Calculated properties

InRuGa (#63)
functional: PET-OMat-S (machine-learned potential)
mean atomic volume: 17.2 Å³ per atom

Hf₂Zr₂GaSi (#5)
functional: WC
remark: doubtful: it includes the strain energy of another functional's geometry
heat of formation: -0.62 eV/atom

RhF₃ (#227), F-site O, 4.17% O doping
functional: DFT (PBEsol)
cell spin magnetic moment: 1 μ_B
maximum spin magnetic moment on a single atom: 0.363 μ_B

SiSe₂ (#14)
functional: hybrid DFT (HSE06)
calculated largest energy gap near the Fermi level: 3.289 eV
calculated HOMO-LUMO energy gap ΔEHL: 3.289 eV
experiment: SiSe2 (phase not stated): band gap 2.4 eV

AgRh₅Se₈ (#216)
functional: LAK
remark: doubtful: it includes the strain energy of another functional's geometry
heat of formation: -0.42 eV/atom

Zr₄Co₇Ge₆ (#229), Co-site Ni (6-fold site), 1/14 substitution
functional: DFT (PBEsol)
electronic DOS in a window of about ±0.4 eV centered on the Fermi energy: 0.585 states/eV per atom

Co5Ag3 (P3m1), Zn substituting for Co (site 5 of 5), 20% Zn
functional: hybrid DFT (HSE06)
remark: doubtful: the cells may be in different spin or electronic states, so their differences needn't come from the stated change
electronic DOS in a window of about ±0.4 eV centered on the Fermi energy: 0.264 states/eV per atom
spin polarization near the Fermi level: -12.40 %
cell spin magnetic moment: 8.509 μ_B
maximum spin magnetic moment on a single atom: 2.309 μ_B

NbVAu₁₀ (#12)
functional: DFT (r2SCAN)
remark: not the ground state
mean nearest-neighbour (NN) distance of niobium for a coordination number of 12: 2.899 angstrom
mean nearest-neighbour (NN) distance of vanadium for a coordination number of 12: 2.892 angstrom

PdNi₃B₂ (110) surface (#42), 7.5-Å-thick slab
functional: hybrid DFT (HSE06)
calculated band gap: 0.00 eV

BaCu2P2 (P4/nmm)
functional: MACE-MPA-0 (machine-learned potential)
lowest optical-branch frequency at the BZ center (negative for an imaginary mode): 44.21 1/cm

Hf₄Zr₂CN₅ (#12), neutral N vacancy defect (site 3 of 3), 36-site supercell, all Δμ = 0 relative to the elemental phases
functional: hybrid DFT (HSE06)
remark: doubtful: it includes the strain energy of another functional's geometry
formation energy E_f: 3.22 eV

UPd₂Al₃ (#191), neutral Pd-on-U antisite, 36-site supercell, all Δμ = 0 relative to the elemental phases
functional: DFT (r2SCAN)
remark: not the ground state; doubtful: it includes the strain energy of another functional's geometry
formation energy E_f: 1.53 eV

WMo₂Si₆ (001) surface (#69), 13.6-Å-thick slab
functional: rev-vdW-DF2
remark: doubtful: it includes the strain energy of another functional's geometry
E_surf: 2.50 J m-2

In₂GeSiO₇ (#8), neutral Si vacancy defect, 44-atom supercell
functional: DFT (r2SCAN)
cell spin magnetic moment: 2 μ_B
maximum spin magnetic moment on a single atom: 0.755 μ_B

Sn2Si4C3Ge3 (P1), neutral Si vacancy (site 4 of 4), 24-atom cell
functional: HSEsol
electronic DOS in a window of about ±0.4 eV centered on the Fermi energy: 0.139 states/eV per atom

V₂Pd₉Ni (#123), Pd-site Ag (site 2 of 4), 1/36 substitution
functional: DFT (PBEsol)
electronic DOS in a window of about ±0.4 eV centered on the Fermi energy: 1.186 states/eV per atom
spin polarization near the Fermi level: 27.01 %
cell spin magnetic moment: 1.591 μ_B
maximum spin magnetic moment on a single atom: 0.510 μ_B

MoNiB₂ (#62)
functional: DFT (PBEsol)
lowest optical-branch frequency at the BZ center (negative for an imaginary mode): 119.9 1/cm

HgGeSe (100) surface (#11), 11.8-Å-thick slab
functional: HISS+SOC
calculated band gap: 0.00 eV

wolframite-type MgMoO₄, Mo-site Pb, 1/4 substitution
functional: hybrid DFT (HSE06)
remark: doubtful
calculated largest energy gap near the Fermi level: 2.069 eV
experiment: MgMoO4 (C2/m): optical gap 4.97 eV (the energy at which the edge's Urbach tails converge, from 100 to 500 K, by optical absorption, on a single crystal)

CuAu₃Ag₂In₄Sn₂ (#42)
functional: r²SCAN+SOC
remark: doubtful: it includes the strain energy of another functional's geometry
formation energy referenced to the P-4m2 phases of Au₂AgIn₂Sn and Cu₂AgIn₂Sn: -0.295 meV/atom

Cs₅HBr₄ (#139)
functional: HISS+SOC
calculated band gap: 4.01 eV

Sc4Hf3ZrIr4Co4 (P-43m)
functional: PET-OMat-S (machine-learned potential)
heat of formation: -0.72 eV/atom

Ta₈Ir (110) surface (#139), 20.5-Å-thick slab
functional: DFT (PBEsol)
electronic DOS in a window of about ±0.2 eV centered on the Fermi energy: 0.933 states/eV per atom

Sb6S4Te5 (C2/m)
functional: DFT (r2SCAN)
effective mass of electrons: 0.21 m_e

KCdAs (P4/nmm), (100) surface, 6.8 Å film
functional: hybrid DFT (HSE06)
calculated direct band gap: 0.807 eV

Cu₇GaAl₄ (001) surface (#2), 19.0-Å-thick slab
functional: DFT (r2SCAN)
work function φ: 4.66 eV

Rb2CuAgZn2S4 (C2/m)
functional: HLE16
remark: doubtful
directionally averaged hole effective mass (harmonic mean): 1.409 m_e

Sr8PtBi5 (I-4), neutral Sr vacancy (3-fold site), 28-atom cell, from the pure elements
functional: r²SCAN+SOC
remark: doubtful: it includes the strain energy of another functional's geometry
formation energy E_f: 3.04 eV

La₂Ru₂Al (#15)
functional: hybrid DFT (HSE06)
calculated band gap: 0.00 eV

Sn₂TeSe₆ (#12), 2D sheet, 1L
functional: HSE06+D3
average nearest-neighbor distance: 2.708 angstrom
vertical distance between the top and bottom atoms: 3.251 angstrom
a-axis lattice constant: 3.845 angstrom
lattice parameter b: 19.95 angstrom

MgCoB (P4/nmm), neutral Co vacancy, 24-atom cell
functional: DFT (PBEsol)
electronic DOS in a window of about ±0.4 eV centered on the Fermi energy: 0.321 states/eV per atom

TiCuSn₄ (#124), Ti-site Zr, 1/4 substitution
functional: DFT (r2SCAN)
electronic DOS in a window of about ±0.4 eV centered on the Fermi energy: 0.587 states/eV per atom